DFT results

With GGA-PBEsol, we obtain for Mg$_{Ag}$ (4-fold site) in Sr$_2$Ag$_3$ZnAl$_4$ [C222, #21] (sublattice concentration 1/9) a density of states within about 0.4 eV of the Fermi level of 0.470 states/eV per atom.

Calculations on Ge$_{Ni}^{0}$ in Hf$_4$NiGe [I422, #97] (24-atom cell, chemical potentials of the pure elements) with GGA-PBEsol yield a formation energy of -1.27 eV.

Calculations on the (010) face of K$_2$CdSbH [P2$_1$/m, #11] (9.6 Å thick) with mBEEF yield a calculated smallest direct gap of 1.663 eV.

With HSE, we obtain for the (101) face of Pt$_2$Ag$_3$ [I4/mmm, #139] (8.3 Å thick) (remark: doubtful: it includes the strain energy of another functional's geometry) a surface energy of 1.14 J/m².

Calculations on the (101) face of AgCu$_9$ [P4/mmm, #123] (10.2 Å thick) with DFT-LDA (remark: doubtful: it includes the strain energy of another functional's geometry) yield a surface energy of 2.09 J/m².

Calculations on Fe substituting for Cd in wurtzite CdTe [P63mc] (1 in 18) with r2SCAN+rVV10 yield a calculated gap between filled and empty levels of 0.000 eV.

Calculations on the (11$\bar{2}$0) face of BaLaAu$_2$Sn$_2$ [P$\bar{3}$m1, #164] (4.8 Å thick) with GGA-PBEsol yield a density of states within about 0.2 eV of the Fermi level of 0.808 states/eV per atom.

Calculations on Si$_{Ga}$ in ordered Ga$_{0.25}$Al$_{0.75}$Sb [Pm, #6] (sublattice concentration 1/4) with r²SCAN yield a substitution energy of 1.64 eV.

With MS1, we obtain for a neutral In vacancy (site 3 of 3) in KIn5S8 [C2/m] (28-atom cell) a net spin moment of the cell of 0.999 μB.

Calculations on Cl$_{Se}$ (site 3 of 7) in TiMo$_3$Se$_7$Te [P1, #1] (sublattice concentration 1/14) with r2SCAN+rVV10+SOC (remark: doubtful: it includes the strain energy of another functional's geometry) yield a substitution energy of -0.02 eV.

Calculations on Ni3Ti-type TiPt$_3$ with r²SCAN yield a volume of 15.1 Å³ per atom. As measured, TiPt3 (P-3m1) has a volume of 14.61 Å³/atom (diffraction).

Calculations on Ru$_8$CoRhNi$_6$ [Cm, #8] with PET-OMat-S (machine-learned potential) yield a volume of 12.6 Å³ per atom.

With r²SCAN, we obtain for Zr5Ru [P4/mmm] a formation energy of -0.21 eV per atom.

Calculations on Vac$_{S}^{0}$ in ordered ZnS$_{0.5}$Te$_{0.5}$ [R3m, #160] (28-atom host supercell) with PBE0@PBE yield a calculated widest gap near the Fermi level of 2.353 eV and a calculated gap between filled and empty levels of 2.353 eV. Measurements on undoped ZnS0.5Te0.5 (alloy) find a band gap of 2.36 eV.

Calculations on Cr$_{Pd}^{0}$ (site 4 of 5) in CrPd$_{14}$Te [P4/mmm, #123] (32-atom cell, chemical potentials of the pure elements) with SOGGA (remark: doubtful: it includes the strain energy of another functional's geometry) yield a formation energy of 0.51 eV.

With rev-vdW-DF2, we obtain for a neutral Ti-on-Mo antisite (site 1 of 2) in Mo2TiWTe8 [No. 1] (supercell of 24 atoms) a density of states within about 0.4 eV of the Fermi level of 0.650 states/eV per atom.

Calculations on the (100) face of Na$_3$H$_2$I [Immm, #71] (8.6 Å thick) with HSE yield an electron affinity of 1.00 eV.

Calculations on the (0001) face of Rh$_2$Cu$_2$Zn$_3$ [R$\bar{3}$m, #166] (18.1 Å thick) with MS-PBEl yield a density of states within about 0.2 eV of the Fermi level of 0.523 states/eV per atom.

Calculations on Fe5CoPtNi5 [Cm] with MACE-MPA-0 (machine-learned potential) yield a volume of 11.9 Å³ per atom.

With r²SCAN, we obtain for the (001) face of ScNi$_4$As$_2$ [P4$_2$/mnm, #136] (3.7 Å thick) a density of states within about 0.2 eV of the Fermi level of 0.810 states/eV per atom.

With HSE03, we obtain for Va$_{Hf}^{0}$ in Hf$_2$V$_3$Co [R$\bar{3}$m, #166] (24-atom host supercell) a density of states within about 0.4 eV of the Fermi level of 0.941 states/eV per atom.

Calculations on the (100) face of LaNiGeN [P4/nmm, #129] (7.6 Å thick) with EV93 yield a work function of 2.50 eV.

Calculations on the (101) face of NbAu$_2$Zn$_3$ [P4/mmm, #123] (5.5 Å thick) with WC (remark: doubtful: it includes the strain energy of another functional's geometry) yield a surface energy of 1.80 J/m².

Calculations on a (100) thin film of PdAu$_4$In (film thickness ~9 Å, plane indexed on the ordered lattice, Ni replacing the outermost Au atoms) with MGGAC yield a magnetic moment of 0.31 μB per atom.

Calculations on a neutral Au vacancy in V2AuS4 [Imm2] (35-atom cell, from the pure elements) with DFT-LDA (remark: doubtful: it includes the strain energy of another functional's geometry) yield a formation energy of 0.16 eV.

With HSE, we obtain for the (100) face of Au$_4$InSnSb$_2$ [I4/mmm, #139] (5.6 Å thick) (remark: doubtful) a density of states within about 0.2 eV of the Fermi level of 0.469 states/eV per atom.

With GGA-PBEsol, we obtain for the (110) face of Hf$_3$TaFe$_4$ [P4/mmm, #123] (4.3 Å thick) a surface energy of 2.31 J/m².

With r2SCAN+SOC, we obtain for Vac$_{Cd}^{0}$ in CdZn$_3$S$_2$Te$_2$ [P3m1, #156] (32-atom cell, chemical potentials of the pure elements) (remark: doubtful) a formation energy of 3.14 eV.

With r²SCAN, we obtain for a nanosheet of TaOI$_2$ an ionization energy of 5.28 eV.

Calculations on the (11$\bar{2}$0) face of NbPtCu [P$\bar{6}$m2, #187] (6.5 Å thick) with HSE (remark: doubtful: it includes the strain energy of another functional's geometry) yield a surface energy of 2.32 J/m².

Calculations on a neutral Br vacancy in TaOCl2Br [C2/m] (30-atom cell, from the pure elements) with rVV10 yield a formation energy of 2.67 eV.

With r²SCAN, we obtain for Vac$_{Sn}^{0}$ in BaPd$_2$SnSb [P4/nmm, #129] (30-atom host supercell) a density of states within about 0.4 eV of the Fermi level of 0.570 states/eV per atom.